hybrid DFT (HSE06) gives TaAg5 intermetallic in C2/m a DOS near E_F (about ±0.2 eV) of 0.358 states/eV per atom.
HSE06+D3 gives C2H8MgN2O4S2 in P21/c (at 8 GPa) a lattice parameter along the a axis of 6.744 Å, a unit-cell parameter b of 9.047 Å, a c-axis length of 5.938 Å, a mass density of 2.021 g/cc and a mean distance to the closest neighbouring atom of 1.138 Å.
In the lab, unstrained Ta2Co (I4/mcm) shows a volume of 15.49 Å³/atom (diffraction). PET-OMAD-S (machine-learned potential) gives Ta2Co intermetallic in I4/mcm (-1.6% uniaxial strain along [001]) a mean atomic volume of 15.0 A^3/atom.
hybrid DFT (HSE06) gives MgCd3O4 in Cmmm (Cmmm order) a mean atomic volume of 12.2 A^3/atom.